| formula | space group | system | functional | remark | result | observed |
|---|---|---|---|---|---|---|
| K2InUBr6 | C2/m | - | r2SCAN+U | - | conduction-band effective mass 1.10 m_0 | - |
| Sc2Pt5Zn | Pbam | - | r²SCAN | - | NN Pt–Zn separation 2.68 Å; NN Sc–Pt separation 2.76 Å | - |
| CaLa₂YIr | #123 | - | r²SCAN | - | interband imaginary permittivity ε″ at 3 eV 7.7; interband imaginary permittivity ε″ at 5 eV 3.8 | - |
| Sc₃MgN | #11 | - | r²SCAN | - | Sc 3d projected DOS at the Fermi level (states/eV per Sc atom) 0.81; N 2p projected DOS at the Fermi level (states/eV per N atom) 0.045 | - |
| BaRh₃Ge₂ | #74 | - | r²SCAN | - | reflectance at 450 nm 48 %; reflectance at 550 nm 51 %; reflectance at 633 nm 52 %; reflectance at 650 nm 52 % | - |
| PaUSbN₂ | #107 | - | r²SCAN | - | DOS(EF) (with SOC) 0.29 per eV per atom | - |
| K₂Pt(IO₃)₆ | #148 | - | r²SCAN | - | electron occupation of the 3p subshell per potassium atom 6.0; occupied K 3p band center relative to the valence band maximum -11.07 eV; electron occupation of the 5d subshell per platinum atom 7.6; occupied Pt 5d band center relative to the valence band maximum -3.32 eV; electron occupation of the 5p subshell per iodine atom 2.2; occupied I 5p band center relative to the valence band maximum -5.26 eV | - |
| IrBi₂ | #12 | - | r2SCAN+rVV10 | - | bulk modulus B 53 GPa | - |
| Ag3ZnAl6 | P-3m1 | - | r²SCAN | - | absorption cross section per unit volume of a small sphere in water from 400 to 700 nm 6.2 μm²/μm³; absorption cross section per unit volume of a small sphere in water from 700 to 1350 nm 1.5 μm²/μm³ | - |
| Tl2GaNp3O12 | P-1 | - | r2SCAN+U | - | average Tl Bader charge 0.84 e; average Ga Bader charge 2.07 e; average Np Bader charge 2.91 e; average O Bader charge -1.04 e | - |
| Sc₆Sn₂As | #189 | 119Sn Mössbauer spectroscopy | r²SCAN | - | δ(Sn) relative to CaSnO₃ or SnO₂ 1.76 mm/s; nuclear quadrupole splitting of Sn -0.83 mm/s; zz component of the Sn electric-field-gradient tensor in its principal axis system 10.0 ×10²¹ V/m²; electric field gradient asymmetry η at the tin nucleus 0.00 | - |
| Sc₃Pd₁₂Cu | #123 | - | r²SCAN | - | absorption cross section per unit volume of a small sphere in water from 400 to 700 nm 11 μm²/μm³; absorption cross section per unit volume of a small sphere in water from 700 to 1350 nm 6.6 μm²/μm³ | - |
| HfMo₂ | #139 | - | r²SCAN | - | volume 17.3 Å^3/atom | HfMo2 (Fd-3m): volume = 18.13 Å³/atom (diffraction) |
| CeHf₂N₄ | #63 | - | r²SCAN | - | avg. Bader vol. (Ce) 15.6 Å3; avg. Bader vol. (Hf) 10.5 Å3; avg. Bader vol. (N) 13.4 Å3 | - |
| Sr₂Pt₄Al₃Ge | #115 | - | r²SCAN | - | reflectance at 450 nm 56 %; reflectance at 550 nm 66 %; reflectance at 633 nm 64 %; reflectance at 650 nm 63 % | - |
| GaPaMoO₆ | #102 | - | r²SCAN | - | E_hull 159 meV per atom; E_coh per atom 6.16 eV atom⁻¹; crystal density 7.51 g cm⁻³; formation energy with SOC -2.631 eV atom⁻¹ | - |
| Rb₂BaCd₂Se₄ | #12 | - | r2SCAN+rVV10 | - | c-axis hole mass mh,c 0.53 m_0; hole effective mass along [010] 1.5 m_0; hole effective mass perpendicular to the bc plane 40 m_0 | - |
| CaHf₂Pd₃ | #123 | - | r²SCAN | metallic, and in good metals electrons carry most of the heat | ratio of bulk modulus to shear modulus 2.89; longitudinal elastic wave velocity (vl) 3.85 km/s; transverse acoustic velocity 1.87 km/s; mean acoustic wave velocity 2.11 km/s; θD 232 K; lower limit of lattice thermal conductivity 0.58 W/m·K | - |
| LaAu2Sn2 | P4/nmm | - | r²SCAN | - | ħω_p 4.40 eV; rms Fermi velocity ⟨v_F²⟩^(1/2) 6.72 ×10⁵ m/s; resistivity–mean free path product (ρλ) 18.1 ×10⁻¹⁶ Ω m²; ħω_p,min 3.41 eV; plasma frequency along the direction where it is highest 4.82 eV; resistivity × MFP along the best axis 15.1 ×10⁻¹⁶ Ω m² | - |
| Ti₄ZnGaN₂ | #187 | - | r²SCAN | - | electron occupation of the 3d subshell per titanium atom 2.8; occupied Ti 3d band centre relative to EF -2.45 eV; electron occupation of the 3d subshell per zinc atom 9.9; occupied Zn 3d band centre relative to EF -6.98 eV; electron occupation of the 4s subshell per gallium atom 1.2; occupied Ga 4s band centre relative to EF -6.30 eV | - |
| WCr₄Ga | #216 | - | r²SCAN | - | interband imaginary permittivity ε″ at 0.5 eV 29; interband imaginary permittivity ε″ at 0.75 eV 15; interband imaginary permittivity ε″ at 1 eV 27; interband imaginary permittivity ε″ at 1.25 eV 46; interband imaginary permittivity ε″ at 1.5 eV 63; interband imaginary permittivity ε″ at 2 eV 31 | - |
| Hf₃Si | #223 | - | r²SCAN | - | real part of the dielectric function at 633 nm -3.3; absorptive part ε2 of the complex permittivity for 633 nm light 22 | - |
| Zr₃Ag₂Al₇ | #166 | - | r²SCAN | - | NN Al–Al separation 2.60 Å; NN Ag–Al separation 2.65 Å; NN Zr–Al separation 3.05 Å; NN Zr–Ag separation 3.08 Å | - |
| LaRhF₆ | #148 | - | HSE06 | - | calculated Eg^dir 4.54 eV; bandgap calculated with spin–orbit coupling (SOC) 4.37 eV; calculated minimum direct band gap with spin-orbit coupling 4.45 eV | - |
| AuZn₁₅ | #187 | - | r²SCAN | - | ΔHf -0.04 eV atom⁻¹ | - |
| Ba₃PoO₆ | #14 | - | r²SCAN | - | volume 18.1 Å^3/atom | - |
| ScCo₄Au | #216 | - | r²SCAN | - | saturation magnetization 0.93 T; spin polarization at the Fermi level -67 % | - |
| YHfF₇ | #4 | - | r²SCAN | - | calculated Eg^dir 7.61 eV; bandgap calculated with spin–orbit coupling (SOC) 7.55 eV | - |
| CuScHfS₄ | #74 | - | r²SCAN | - | pressure coefficient of the band gap dE_g/dP -33.3 meV/GPa; calculated bandgap volume deformation potential αV 2.87 eV; calculated dE_g^dir/d ln V 2.87 eV; bulk modulus B 86.0 GPa | - |
| GaSnGe₂ | #122 | 119Sn Mössbauer spectroscopy | r²SCAN | - | δ(Sn) relative to CaSnO₃ or SnO₂ 1.99 mm/s; nuclear quadrupole splitting of Sn -0.06 mm/s; zz component of the Sn electric-field-gradient tensor in its principal axis system 0.76 ×10²¹ V/m²; electric field gradient asymmetry η at the tin nucleus 0.00 | - |
| ordered In₀.₅Ga₀.₅F₃ | #163 | - | r²SCAN | - | electron effective mass mn* (density of states) 0.50 m_0; NC (300 K) 8.8e+18 cm⁻³; E_CB2 − E_CB1 1.79 eV; hole effective mass 12 m_0; hole DOS mass mdh 14 m_0; effective DOS Nv (T = 300 K) 1.3e+21 cm⁻³ | - |
| ordered Ba₀.₅Sr₀.₅ZrO₃ | #123 | - | r²SCAN | - | electron occupation of the 5p subshell per barium atom 5.9; occupied Ba 5p band center relative to the valence band maximum -10.78 eV; electron occupation of the 4d subshell per zirconium atom 1.8; occupied Zr 4d band center relative to the valence band maximum -2.84 eV; electron occupation of the 2p subshell per oxygen atom 5.1; occupied O 2p band center relative to the valence band maximum -1.75 eV | - |